La21Mn8C12Bi7 (Fm-3m): calculated and measured properties

Volume: experiment: 23.86 Å³/atom (295 K, diffraction) | calculated: r²SCAN 24.5 Å³/atom